| Compound | Symmetry | Functional | Remark | E_form [eV atom⁻¹] | expt. |
|---|---|---|---|---|---|
| NbO8Ti3 | P2/m, monoclinic | PBEsol | - | -3.0 | - |
| AuCuSn2 | P-3m1, trigonal | PET-OMat-S (machine-learned potential) | - | -0.1 | - |
| Fe2IrPt | P4/mmm, tetragonal | AM05 | doubtful: it includes the strain energy of another functional's geometry | -0.1 | - |
| Al5As3Sb2 | Imm2, orthorhombic | PBE+D4 | doubtful: it includes the strain energy of another functional's geometry | -0.3 | - |
| B7Cr3Ho3P | Pmm2, orthorhombic | PBE | - | -0.3 | - |
| GeSi3TaTi3 | Pm, monoclinic | PBE | - | -0.6 | - |
| NbNi3 | Pmmn, orthorhombic | SCAN | doubtful: it includes the strain energy of another functional's geometry | -0.3 | formation enthalpy -130 kJ/mol (give or take 0.049, by calorimetry) |
| AuOTeY | P3m1, trigonal | MACE-MPA-0 (machine-learned potential) | - | -1.4 | - |
| FeMnNi3Pd3 | P-4m2, tetragonal | PBEsol | - | -0.1 | - |
| GeMg2O6Si | R3, rhombohedral | SCAN | doubtful: it includes the strain energy of another functional's geometry | -2.7 | - |
| AlLa2O6Ru | C2/m, monoclinic | RPBE | doubtful: it includes the strain energy of another functional's geometry | -2.6 | - |
| GeHfO8Si2 | Cmm2, orthorhombic | AM05 | - | -2.5 | - |
| In2O2Te | I4/mmm | LAK | - | -1.1 | - |
| Ga2Ge2S5 | P-3m1, trigonal | LDA | - | -0.5 | - |
| C3MoNb5P3 | P3m1, trigonal | PET-MAD-S 1.6 (machine-learned potential) | - | -0.6 | - |
| Pb5SiSn2 | R3m, rhombohedral | rVV10 | doubtful: it includes the strain energy of another functional's geometry | 0.3 | - |